Simulation summary

QSGW predicts that rutile magnesium fluoride (+3% biaxial strain in (110), no Poisson relaxation) has a computed lowest direct band-gap energy E_dir of 13.39 eV. Experimentally, unstrained MgF2 (P42/mnm) has a band gap of 12.4 eV (reflectance).
r2SCAN meta-GGA gives CsInCuSe2 (Cmme) a formation energy per atom of -0.54 eV/atom.
DFT (PBEsol) predicts that TiTa₄Co₅ (P4/mmm) has a density of 13.21 g/cm^3, an average nearest-neighbor distance of 2.586 Å, an a of 2.797 Å, a length of lattice vector c of 17.14 Å and an average of the 8 shortest interatomic distances from the Co site of 2.619 Å.
DFT (PBEsol) gives RuIr₂Co₂ (P-3m1) (parallel (FM) spin order) an a of 2.650 Å, a length of lattice vector c of 10.42 Å, a density of 15.81 g/cm^3 and an average nearest-neighbor distance of 2.527 Å.
r2SCAN meta-GGA predicts that an isolated sheet of Sn₂GeSe₆ (biaxially strained in plane by -0.5%) has an ionization potential of 6.12 eV.
DFT (PBEsol) predicts that calcium cyanamide (P6₃/mmc) has a cell volume per atom of 14.3 Å^3/atom. In the lab, CaCN2 (R-3m) shows a volume of 14.54 Å³/atom (diffraction).
DFT (PBEsol) gives Ti2CoIrGe2 (Pmc21) a formation energy per atom of -0.72 eV/atom.
DFT (PBEsol) predicts that USnS (P4/nmm) (remark: without LO-TO splitting) has a highest-frequency Γ mode without LO–TO splitting of 265 cm-1.
DD-RSH-CAM predicts that OsO2F4 (P61) (+1.5% biaxial strain in the (0001) plane, other dimensions held) has a computed lowest direct band-gap energy E_dir of 6.183 eV.
PET-OMat-S (machine-learned potential) predicts that Mo₃Rh₄Ni (Cmm2) has a cell volume per atom of 14.3 Å^3/atom.
r2SCAN+rVV10 predicts that Cd4SSe3 (P3m1) has a computed lowest direct band-gap energy E_dir of 1.090 eV.
optB86b-vdW predicts that Hf2Br5Cl (Amm2) has a density of states within about 0.2 eV of the Fermi energy of 0.381 states/eV per atom.